Simulation summary

[DFT (r2SCAN)] Ga8Ru3Y3 in C2/m, monoclinic, Cu atom occupying a Ru lattice site (CuRu) (4-fold site), 1/6 substitution: length of lattice vector a = 13.15 Å, lattice constant b = 9.586 Å, length of lattice vector c = 4.180 Å, doped-site bond distance d_avg, averaged over the 4 nearest neighbours = 2.543 Å, relative variation of the volume per atom = -0.815 %
[DFT (r2SCAN)] MgIn2Se4 in P-42m, neutral Mg vacancy, 28-atom cell, from the pure elements: formation energy = 4.44 eV
[DFT (r2SCAN)] FeGe3V4 in I4/mcm, tetragonal, (101)-oriented surface, 8.5 Å thick film (remark: doubtful): work function Φ = 4.50 eV
[DFT (PBEsol)] Cd2SeTe in Pmc21: ΔHf = -0.46 eV atom⁻¹
[hybrid DFT (HSE06)] Al5Ru6Ta in C2/m, monoclinic: N(E) within ~0.4 eV of EF = 0.467 states/eV per atom
[hybrid DFT (HSE06)] BiCu2La3O8 in P4mm, tetragonal, Co atom occupying a Cu lattice site (CoCu) (site 1 of 2), 1/4 substitution (remark: doubtful): total spin magnetic moment of the cell = 3.775 Bohr magnetons, largest on-site spin moment = 2.481 Bohr magnetons
[DFT (r2SCAN)] WMoS2Te2, Se substituting for S (next to 1 Mo and 2 W) in a sheet, 1 in 12 (remark: doubtful): electron affinity χ = 3.34 eV
[hybrid DFT (HSE06)] AuBaPd2 in R-3m, rhombohedral, (11-20)-oriented surface, 6.9 Å thick film: calculated electronic band gap = 0.00 eV
[PBEsol+DMFT] lanthanum cobalt oxyphosphide in P4/nmm, tetragonal, (100)-oriented surface, 7.8 Å thick film: calculated electronic band gap = 0.00 eV [lab value: bulk LaCoPO (P4/nmm): band gap = 0 eV (metallic, no gap)]
[DFT (LDA)] Al2As2Sr in P63/mmc, hexagonal, neutral Al vacancy (VAl), 40-atom supercell, referenced to the pure elements (remark: doubtful: it includes the strain energy of another functional's geometry): formation energy = 2.87 eV
[PET-MAD-S 1.6 (machine-learned potential)] NbGe2 in P6422: ΔHf = -0.33 eV atom⁻¹ [lab value: formation enthalpy = -87.1 kJ/mol (hexagonal, 298 K, derived from disproportionation temperature and thermodynamic data)]
[DFT (LDA)] SnGe3 in C2, (100) surface, 4.2 Å film, hydrogen-capped: electron affinity χ = 3.27 eV
[hybrid DFT (HSE06)] Nb4O5 in P42/nmc, tetragonal, As atom occupying an O lattice site (AsO) (site 2 of 2), 1/20 substitution: N(E) within ~0.4 eV of EF = 0.172 states/eV per atom
[r2SCAN+SOC] MoV3 in Fm-3m, cubic, (110)-oriented surface, 6.4 Å thick film: work function Φ = 4.84 eV
[mBEEF] LaPPt2Sn in Cmme, orthorhombic, As atom occupying a P lattice site (AsP), 1/6 substitution (remark: doubtful: it includes the strain energy of another functional's geometry): substitution energy E_sub = -0.02 eV
[DFT (r2SCAN)] AlPt5Sn in P4/mmm, tetragonal, neutral Pt vacancy (VPt) (11-fold site), periodic cell with 28 atoms: average nearest-neighbor outward relaxation at the defect site = -0.055 Å, maximum host-atom displacement Δr_max = 0.272 Å
[PBEsol+SOC] ClGdO3Se in Pnma, orthorhombic, (010)-oriented surface, 3.5 Å thick film: magnetization M = 1.16 μB/atom
[PBEsol+SOC] TbPtP in P-6m2, (11-20) surface, 4.1 Å film: magnetization M = 1.92 μB/atom
[DFT (r2SCAN)] CuHg2GaTe4 in I-42m, P substituting for Te, 1 in 16: length of lattice vector a = 6.188 Å, length of lattice vector c = 12.72 Å, doped-site bond distance d_avg, averaged over the 4 nearest neighbours = 2.384 Å, relative variation of the volume per atom = -2.462 %
[SevenNet-0 (machine-learned potential)] Ga2InN3Ti9 in P-3m1, trigonal: Debye characteristic temperature from elastic data = 458.4 K
[DFT (PBEsol)] AsN2U2 in P-3m1, trigonal, (11-20)-oriented surface, 7.6 Å thick film: work function Φ = 3.07 eV
[r2SCAN+rVV10] Mo3Rh5 in Amm2, orthorhombic, neutral Rh vacancy (VRh) (site 2 of 3), 32-atom supercell, Rh-rich conditions: formation energy = 2.90 eV
[hybrid DFT (HSE06)] Ga7PdY2 in P4mm, tetragonal, neutral Y vacancy (VY) (next to 16 Ga), periodic cell with 30 atoms: N(E) within ~0.4 eV of EF = 0.267 states/eV per atom
[HLE17] HfAu2In in Fm-3m: N(E) within ~0.4 eV of EF = 0.372 states/eV per atom